Computed values

With DFT-r2SCAN, we obtain for gallium mononitride (10-10) (film thickness 13.8 Å) a CBM depth below vacuum of 3.81 eV. Measurements on the (10-10) surface of GaN (P63mc) find an electron affinity of 4.06 eV ((10-10) face, scanning tunnelling spectroscopy in vacuum).